We ran r2SCAN on Mo2Fe21C6 (space group Fm-3m) and found that its magnetic moment is 1.49 μB per atom.

When GeSb2S4 (space group R3m) is calculated with r2SCAN+rVV10, the calculated energy gap is 0.24 eV.

When Pm2Ag (space group P4/mmm) is calculated with r2SCAN, the fraction of the positive contribution to thermal expansion canceled by modes with negative Grüneisen parameters at 300 K (r2SCAN) is 3 % and the direction-averaged CLTE at 300 K (full QHA with r2SCAN) is 11.8 ×10⁻⁶ K⁻¹.

We ran r2SCAN on a (31-42) slab of La6ZrO12 (space group R-3) and found that its surface energy γ is 0.71 J m⁻².

We ran r2SCAN on Sc8HfN6 (space group R-3) and found that its r2SCAN plasma frequency is 3.22 eV, its r2SCAN square-wire resistivity ρ (w = 8 nm, T = 300 K) is 31.7 μΩ cm, its phonon contribution to the resistivity at 77 K (Ziman formula, r2SCAN meta-GGA) is 1.35 μΩ cm, its Drude relaxation time at 300 K is 19.6 fs, its phonon-limited (1/ρ)(dρ/dT) at T = 300 K from r2SCAN is 0.466 % per K and its maximum-to-minimum directional resistivity ratio from the r²SCAN functional is 5.19.

When Zn5In2Te8 (space group C2) is calculated with HSE06, the mean atomic volume is 31.6 Å³/atom.

We ran r2SCAN on a (21-30) slab of Ca3ZnO4 (space group P63mc) and found that its ionisation energy is 4.52 eV.

When La2MgNi9 (space group R3m) is calculated with r2SCAN, the mean atomic volume is 14.3 Å³/atom.

When Nb2SnC MAX phase (space group P63/mmc) is calculated with r2SCAN, the r2SCAN logarithmically averaged phonon energy ħω_log is 22.7 meV, the λL (clean limit, r2SCAN) is 43 nm, the ξ_clean (r²SCAN) is 566 nm, the relative width of the superconducting gap distribution on the Fermi surface (r2SCAN functional) is 55 % and the λ⟨ω²⟩ (r2SCAN) is 534 meV².

Measurements on Bi2MgO6 (P42/mnm) find an optical gap of 1.61 eV (diffuse reflectance). When trirutile-type Bi2MgO6 is calculated with r2SCAN, the calculated energy gap is 0.10 eV.

We ran r2SCAN on MgAl10O16 (space group R3m) and found that its mean atomic volume is 9.3 Å³/atom.

We ran r2SCAN0 on PbTaF7 (space group P21/m) and found that its mean atomic volume is 13.4 Å³/atom.

We ran strained cells' stresses (r2SCAN) on LaVN3 (space group P1) and found that its longitudinal (P-wave) modulus fed into AMSET is 223 GPa.

We ran r2SCAN on Sc3Ni4As4 (space group Immm) and found that its density ρ is 6.81 g/cc, its energy above the lowest-energy combination of other phases is 16 meV per atom, its cohesive energy per atom is 4.78 eV/atom and its electronic density of states at the Fermi level N(EF) is 0.36 per eV per atom.

When Co (Fm-3m) is measured, the saturation moment per atom is 1.75 μB (fcc). When beta-Co is calculated with r2SCAN+rVV10, the magnetic moment is 1.84 μB per atom.

When Al6Ge5 (space group R-3c) (gap: HSE06, wavelength: 193, period: 100, width: 30, height: 300) is calculated with Meep, on r2SCAN with the gap of HSE06, the WGP extinction ratio at 193 nm is 22.0 dB and the transmittance of the wire-grid polariser at a wavelength of 193 nm is 22 %.

When A15 Nb3Ge is calculated with r2SCAN (remark: the magnetic order is undecided), the largest atomic magnetic moment is 0.09 μB, the Js is 0.08 T, the absolute value of the spin polarization at EF is 8 % and the energy advantage of parallel spin alignment over the best alternative arrangement is 1 meV per magnetic atom.

When Sc4Hf3O12 (space group P-1) is calculated with HSE06, the lattice thermal conductivity along the a axis at 300 K from the Boltzmann transport equation with HSE06 is 3.06 W/(m K), the bb component of the lattice thermal conductivity tensor at 300 K (BTE with HSE06 force constants) is 2.70 W/(m K), the κL,c (300 K, BTE, HSE06) is 2.92 W/(m K), the phonon mean free path at 50% cumulative lattice thermal conductivity at 300 K (BTE, HSE06) is 55.9 nm, the direction-averaged LTC in the isotopically pure limit at 300 K (phonon BTE at the HSE06 level) is 2.97 W/(m K) and the fractional four-phonon scattering rate Γ4/Γ_tot of heat-carrying phonons at 300 K from the HSE06 Boltzmann transport equation (BTE) is 13.8 %.

When a (110) slab of Tl2MgSnTe4 (space group I-42m) is calculated with r2SCAN+rVV10, the ionisation energy is 4.64 eV.

When Sr3Ti2O7 (I4/mmm) is measured, the electronic permittivity is 4.7 (powder, infrared reflectivity fit). We ran r2SCANh on Ruddlesden–Popper Sr3Ti2O7 (space group I4/mmm) and found that its high-frequency relative permittivity is 4.61, its lowest optical phonon frequency at Γ is 87 cm-1 and its frequency of the highest optical mode at the Γ point (LO–TO splitting included) is 754 cm-1.

When ScZr2N3 (space group C2/m) is calculated with r2SCAN, the density ρ is 6.31 g/cc, the energy above the lowest-energy combination of other phases is 5 meV per atom, the cohesive energy per atom is 7.01 eV/atom and the electronic density of states at the Fermi level N(EF) is 0.27 per eV per atom.

We ran r2SCAN on KZnSb (space group P-6m2) and found that its ΔEf is -0.51 eV/atom.

We ran r2SCAN on Y2NiGe6 (space group Amm2) and found that its mean atomic volume is 19.1 Å³/atom.

We ran r2SCAN on a (21-30) slab of LaAg2Zn3 (space group P6/mmm) and found that its surface energy γ is 1.08 J m⁻².